Computed values

SrPtSb2 (Cmmm, #65) by PET-OMAD-S (machine-learned potential) (remark: without LO-TO splitting) -> highest Γ-point phonon frequency 186 cm⁻¹
ScInSe2O6F2 (Pm, #6) by PBEsol (remark: without LO-TO splitting) -> highest Γ-point phonon frequency 841 cm⁻¹
VW2 (I4/mmm, #139) by HSE06 (remark: without LO-TO splitting) -> highest Γ-point phonon frequency 326 cm⁻¹
Cu2GeS4 (I-42m) by PBEsol (remark: without LO-TO splitting) -> highest Γ-point phonon frequency 365 cm⁻¹
D03 Fe3Ga, [001]–[110] shear strain: +6.75% by SevenNet-l3i5 (machine-learned potential) (remark: without LO-TO splitting) -> highest Γ-point phonon frequency 273 cm⁻¹
MgLaYAl (F-43m, #216) by HSE06 (remark: without LO-TO splitting) -> highest Γ-point phonon frequency 219 cm⁻¹
MgZn2SeTe2 (P3m1) by LDA (remark: without LO-TO splitting) -> highest Γ-point phonon frequency 319 cm⁻¹
CaLa2Ga3 (P4/mmm, #123) by HSE06 (remark: without LO-TO splitting) -> highest Γ-point phonon frequency 179 cm⁻¹
KAgC2 (P4/mmm) by LDA (remark: without LO-TO splitting) -> highest Γ-point phonon frequency 2001 cm⁻¹ [observed: highest zone-centre phonon = 1963 cm⁻¹ (Raman)]
Sc2Te (I4/mmm, #139), (001)-plane biaxial strain: -1.5% by PET-OMat-S (machine-learned potential) (remark: without LO-TO splitting) -> highest Γ-point phonon frequency 288 cm⁻¹
Rb3AgTe (P63/m), on the lattice of Cs3AgTe by SevenNet-l3i5 (machine-learned potential) (remark: without LO-TO splitting) -> highest Γ-point phonon frequency 157 cm⁻¹
CdLaLuSiO6 (R3, #146), in the MgLaLuSiO6 lattice by r2SCAN (remark: without LO-TO splitting) -> highest Γ-point phonon frequency 858 cm⁻¹
FePtNi10 (C2/m), -2.4% uniaxial strain along [010] by r2SCAN (remark: without LO-TO splitting) -> highest Γ-point phonon frequency 294 cm⁻¹
ZrPtNi4 (F-43m, #216), at 2.5 GPa by r2SCAN (remark: without LO-TO splitting) -> highest Γ-point phonon frequency 385 cm⁻¹
Sr2CaPd3Si6 (C2/m, #12) by SevenNet-0 (machine-learned potential) (remark: without LO-TO splitting) -> highest Γ-point phonon frequency 322 cm⁻¹
SrCaCd2 (Fm-3m, #225) by PBEsol (remark: without LO-TO splitting) -> highest Γ-point phonon frequency 152 cm⁻¹